Computed values

HSE12s run on AsIn2AlO6 [R3] finished: calculated energy gap = 3.4 eV
HSE run on dithallium selenide (Tl2Se) [P-3m1], same cell size and shape as In2Se finished: calculated energy gap = 0.0 eV
HSEsol run on Mg2Cd3ZnS6 [P2/m] finished: calculated energy gap = 1.1 eV
GW (G₀W₀@PBEsol) run on Na2NiO3 [C2/m], on the lattice of Na2PdO3 finished: calculated energy gap = 1.4 eV
WC run on GeSc2S2Te2 [Imm2], +0.75% uniaxial deformation along [010] finished: calculated energy gap = 0.0 eV
DFT-LDA run on Pt4NiCu5 [C2/m] finished: calculated energy gap = 0.0 eV
HSEsol run on CH5NSe2 [Pc], at 4 GPa finished: calculated energy gap = 1.4 eV
HSE12s run on Sn2ZrSeTe5 [P3m1] finished: calculated energy gap = 0.0 eV
r²SCAN run on Ti2PbN [R-3m] finished: calculated energy gap = 0.0 eV
DFT-LDA run on Lu2Si2O7 [C2/m], at 1.5 GPa finished: calculated energy gap = 4.5 eV; vs experiment: Lu2Si2O7 (C2/m) at ambient pressure: optical gap = 7.15 eV (10 K, exciton peak in synchrotron VUV luminescence excitation)
GGA-PBEsol run on Am2O2BrCl [P4mm], biaxially strained by +3% in the (100) plane (remark: doubtful) finished: calculated energy gap = 0.0 eV
PBEsol+DMFT run on VFeGaC [P-3m1] finished: calculated energy gap = 0.0 eV
MVS run on TlTeS [P2_1/c] (remark: doubtful: so small a gap may close between the k-points) finished: calculated energy gap = 0.0 eV
MVS run on TaMo2B2 [P4/mbm], biaxially strained by +0.8% in the (001) plane finished: calculated energy gap = 0.0 eV
GGA-PBEsol run on TlFeCl6 [R-3], magnetic ordering: UUD (remark: doubtful) finished: calculated energy gap = 0.4 eV
LDA (VWN) run on manganese aluminum (MnAl) [Pm-3m], biaxially strained by +2.4% in the (001) plane finished: calculated energy gap = 0.0 eV
r²SCAN run on Nb3VCo2Si4 [C2] finished: calculated energy gap = 0.0 eV
HSE run on Pd5Al [Pmmn] finished: calculated energy gap = 0.0 eV
HSE run on V4Mo3Ru2 [P-3m1], at 2 GPa finished: calculated energy gap = 0.0 eV
GGA-PBEsol run on Sc4S3 [Cmmm], -3% biaxial strain in the (001) plane finished: calculated energy gap = 0.0 eV
HSE run on Sr4Al5Cd [Amm2] finished: calculated energy gap = 0.0 eV
r2SCAN+D3(BJ) run on C4H12F4O2Se2Sn2 [P-1], -2.4% uniaxial strain along [100] finished: calculated energy gap = 4.0 eV
HSE run on Ga2SSe2 [I4_1md], at 2 GPa finished: calculated energy gap = 3.0 eV
r²SCAN run on CeNi2In [Fm-3m] finished: calculated energy gap = 0.0 eV
SOGGA run on sodium cyanide (NaCN) [Cc], at 0.5 GPa finished: calculated energy gap = 4.7 eV
GGA-PBEsol run on Ti3Ni4 [R-3], at 3 GPa finished: calculated energy gap = 0.0 eV
r²SCAN run on PdPt4Ni3 [I4/mmm], biaxially strained by +0.5% in the (110) plane finished: calculated energy gap = 0.0 eV
HSE run on VSi [Fm-3m] finished: calculated energy gap = 0.0 eV
r2SCAN+rVV10 run on B2 RhIn finished: calculated energy gap = 0.0 eV
HSE06+D3(BJ) run on InGeS3 [P-31m] finished: calculated energy gap = 2.0 eV
GGA-PBEsol run on Ta4Mn3 [I4/mmm], same cell size and shape as Ta4Mo3 finished: calculated energy gap = 0.0 eV
HSE06+D3 run on Bi3SbSeTe5 [R3m], +2% biaxial strain in the (0001) plane finished: calculated energy gap = 0.6 eV